Computed values

Q: What does MACE-MPA-0 (machine-learned potential) give for InSnBi in P-43m?
A: The average volume per atom is 33.0 Å^3/atom.

Task: estimate the mBEEF result for WIrCu4 in F-43m, #216.
Answer: average volume per atom 12.0 Å^3/atom

Task: estimate the GGA-PBEsol result for SnCdS2 in P-3m1, #164.
Answer: average volume per atom 22.1 Å^3/atom

Q: What does HSE give for stannite-type Ag2ZnSnS4?
A: The average volume per atom is 23.2 Å^3/atom.

Task: estimate the r²SCAN+D3(BJ) result for CH4N2Se in P4/nmm.
Answer: average volume per atom 11.8 Å^3/atom

Q: What does SevenNet-0 (machine-learned potential) give for Rh8Ag in I4/mmm, #139 (remark: doubtful: it relaxed to a cell whose proportions differ from the given one's by over 8%)?
A: The average volume per atom is 14.7 Å^3/atom.

Task: estimate the HSE result for BaB2PbO6 in R-3, #148.
Answer: average volume per atom 13.6 Å^3/atom

Task: estimate the SevenNet-0 (machine-learned potential) result for TaNbIr6 in P-6m2, #187 (+1.5% (0001) biaxial strain).
Answer: average volume per atom 15.3 Å^3/atom

Task: estimate the SevenNet-0 (machine-learned potential) result for ZnAl2B6 in P6/mmm, #191 (P6/mmm-type order, 42% pairs of dissimilar atoms).
Answer: average volume per atom 8.8 Å^3/atom

Q: What does r²SCAN give for PdTe in P6_3mc, #186?
A: The average volume per atom is 26.3 Å^3/atom.
In experiments on PdTe (P63/mmc), the volume is 21.17 Å³/atom (diffraction).

Task: estimate the MACE-MPA-0 (machine-learned potential) result for RuPt2AgAl4 in Pmmm.
Answer: average volume per atom 14.6 Å^3/atom

Task: estimate the r²SCAN result for Be3PbS4 in P-43m.
Answer: average volume per atom 19.0 Å^3/atom